Computed values

compound & symmetry & system & theory & remark & result & measured \\
\hline
CrPb & P63/mmc & on the lattice of CrSb & PBE & - & calculated VBM–CBM gap 0.00 eV & - \\
CdIn2O4 & Fd-3m & lattice fixed to that of CdGa2O4 & PBE+D3(BJ) & doubtful & hole effective mass (harmonic mean over directions) 1.493 m_e & - \\
Ta4Ru2N3 & C2/m & on the lattice of Ta4Nb2N3 & PBEsol & - & density of states N(E) averaged over approximately EF ± 0.2 eV 0.659 states/eV per atom & - \\
ZrS3 & P21/m & -2% biaxial strain in the (001) plane & GFN1-xTB (tight binding) & doubtful: it relaxed to a cell whose proportions differ from the given one's by over 8%; without LO-TO splitting & highest Γ-point phonon frequency 456 cm⁻¹ & unstrained ZrS3 (P21/m): highest zone-centre phonon = 530 cm⁻¹ (Raman) \\